Computed values

| crystal | symmetry | case | theory | volume [Å³/atom] | experimental value |
|---|---|---|---|---|---|
| InZn2NO2 | Cmc21 | - | r2SCAN | 13.0 | - |
| Rh2CdGa3 | Fmmm | - | mBEEF | 17.8 | - |
| magnesium germanium nitride | I-42d | biaxially strained by -1.2% in the (110) plane | PBEsol | 11.6 | - |
| Y2LaNC2 | P-3m1 | biaxially strained by -2% in the (0001) plane | LDA | 15.7 | - |
| Y6Si3Te2S | C2/m | - | MACE-MPA-0 (machine-learned potential) | 25.8 | - |
| tetragonal tungsten(VI) oxide | P4/ncc | - | MACE-MPA-0 (machine-learned potential) | 14.4 | volume = 13.74 Å³/atom (diffraction) |
| antiperovskite SnSr3O | Pm-3m | biaxially strained by +2.4% in the (001) plane | N12 | 27.5 | - |
| Mg4K2Cs2SbAs3 | I4mm | - | PET-OMAD-S (machine-learned potential) | 29.9 | - |
| MgZn4SeTe4 | R3m | - | WC | 27.8 | - |
| Ca4Ba2SeS5 | C2/m | - | SOGGA | 26.0 | - |
| BaMgSe2 | Cm | - | SevenNet-l3i5 (machine-learned potential) | 28.2 | - |
| cubic CaZrF6 | Fm-3m | - | LDA | 18.3 | - |
| ordered AlAs0.8Sb0.2 | I-4m2 | - | PET-OMAD-S (machine-learned potential) | 24.1 | - |
| Pt2Mo | Immm | biaxially strained by +1.6% in the (100) plane | vdW-DF-cx | 15.3 | unstrained Pt2Mo (Immm): volume = 14.77 Å³/atom (diffraction) |
| ordered AlAs0.5Sb0.5 | P-4m2 | ε_[110] = -1%, uniaxial | PBEsol | 25.8 | - |
| Si7C | I-42m | - | MEAM (force field) | 17.6 | - |